crystal; space group; case; method; result; experimental value
AgBiP2S6; P-1; -; r2SCAN+D4; "lattice constant a 6.408 Å; lattice constant b 7.187 Å; lattice constant c 9.629 Å; cell angle α 92.55 degrees; cell angle β 90.99 degrees; cell angle γ 95.22 degrees"; a = 6.383, b = 7.144, c = 9.537 Å (single crystal, 298 K, single-crystal X-ray diffraction, on the paper's own axes)
LiGaSe2; Pna21; -; r2SCAN+D3; formation energy -1.06 eV/atom; -
barium-I; -; -; r2SCANh; volume 66.6 Å³/atom; volume = 62.50 Å³/atom (5 K, diffraction)
zinc-blende InP; F-43m; on the r2SCAN+rVV10 structure; B3LYP; theoretical least direct gap 1.60 eV; band gap = 1.3 eV (p-type)
spinel zinc cobaltite; -; geometry: r2SCAN+U; DD-r2SCANH with spin-orbit coupling; theoretical band gap 3.85 eV; ZnCo2O4 (Fd-3m): band gap = 1.3 eV (film, x-ray photoemission and absorption with optical spectroscopy)
Bi6Cu3S10I; Pnma; -; AM05; volume 23.5 Å³/atom; volume = 23.98 Å³/atom (296 K, diffraction)
AuCu3-type YbIn3; -; -; optB88-vdW; lattice constant a 4.648 Å; a = 4.611 Å (diffraction)
PbCl2-type barium iodide; -; -; r2SCAN, corrected for spin-orbit coupling; theoretical least direct gap 3.52 eV; -